First-principles data

When W4Nb3Mo intermetallic (space group Cm) (under biaxial strain of +0.75% in the (001) plane) is calculated with r2SCAN+D3(BJ), the volume per atom is 16.4 A^3/atom. Experimentally, unstrained AlN (wurtzite, P63mc) has a static permittivity of 9.14 (quoted from earlier experiment). We ran GGA-PBEsol on AlN (aluminum nitride) (+1.12% [0001]/[11-20] shear strain) and found that its static relative permittivity is 8.6. We ran r²SCAN on Ti3Au2Ga intermetallic (space group P4/mmm) (remark: doubtful) and found that its c-axis Drude plasma frequency is 3.161 eV. We ran TPSS on TiIr2In intermetallic (space group P4/mmm) and found that its ΔHf is -0.49 eV atom⁻¹. We ran HSE on SrGaAlTe4 (strontium gallium aluminum telluride) (space group P4/nbm) and found that its calculated band gap Eg is 1.64 eV. We ran rev-vdW-DF2 on Mg2CdZnO4 (magnesium cadmium zinc oxide) (space group I-42m) and found that its harmonic average of the effective mass of holes over crystal directions is 0.713 mₑ. When Zr8Co2NiPd (space group P422) is calculated with HSE, the lowest ω_opt(Γ) (< 0 if imaginary) is 51.28 1/cm. When Mo4W intermetallic (space group P-1) is calculated with GGA-PBEsol, the volume per atom is 15.4 A^3/atom. We ran r²SCAN on IrGe2 (iridium germanide) (space group Pnnm) (remark: without LO-TO splitting) and found that its ω_max(Γ) is 269 1/cm. We ran optB86b-vdW on Hg6S2Te3Se (space group P1) (remark: doubtful: it includes the strain energy of another functional's geometry) and found that its ΔHf is -0.11 eV atom⁻¹. When BaPt2Al2 intermetallic (space group I4/mmm) is calculated with SevenNet-0 (machine-learned potential), the ΔHf is -0.96 eV atom⁻¹. We ran HSE on B20 SnRh and found that its DOS near EF (about ±0.2 eV) is 0.185 states/eV per atom. We ran rSCAN on NbVCN (space group I41md) and found that its DOS near EF (about ±0.2 eV) is 0.654 states/eV per atom. We ran GGA-PBEsol on CsMgAuSe2 (space group Cmme) and found that its ΔHf is -0.95 eV atom⁻¹. We ran GAM on BiNiIn2AgSb (space group C2) (at 4 gigapascals) and found that its volume per atom is 21.6 A^3/atom. When LaSbO4 (space group I41/a) is calculated with HSE, the calculated lowest direct band-gap energy E_dir is 4.595 eV. In the lab, GaSb (F-43m) shows a highest zone-centre phonon of 226 cm⁻¹ (by Raman scattering, on a bulk sample). When wurtzite GaSb is calculated with GGA-PBEsol (remark: without LO-TO splitting), the ω_max(Γ) is 220 1/cm. When Li2AgAs (lithium silver arsenide) (space group P63/mmc) is calculated with vdW-DF3-opt1, the volume per atom is 16.8 A^3/atom. We ran GGA-PBEsol on Zr3Nb2TiN6 (zirconium niobium titanium nitride) (space group P3m1) and found that its stiffness matrix element C33 is 582.0 GPa, its stiffness matrix element C44 is 125.8 GPa, its Poisson's ratio νH in the Hill approximation is 0.264, its longitudinal wave velocity of the polycrystalline aggregate is 8.207 km/s, its transverse elastic wave velocity in the polycrystal is 4.648 km/s and its θD from elastic constants is 693.8 K. We ran EAM (force field) on CoPt7 intermetallic (space group Fm-3m) and found that its lowest ω_opt(Γ) (< 0 if imaginary) is 70.05 1/cm. We ran HSE on Lu2B3C (space group Imm2) and found that its DOS near EF (about ±0.2 eV) is 0.176 states/eV per atom. When ZnPd2Al4 intermetallic (space group Cmmm) is calculated with r2SCAN+SOC, the DOS near EF (about ±0.2 eV) is 0.198 states/eV per atom. We ran rVV10 on As2S2Se (space group R-3m) (at the lattice parameters of Sb2S2Se) and found that its calculated lowest direct band-gap energy E_dir is 0.456 eV. We ran r2SCAN+rVV10 on MnPt3O6 (manganese platinum oxide) (space group Cmmm) (remark: not the ground state) and found that its volume per atom is 11.3 A^3/atom.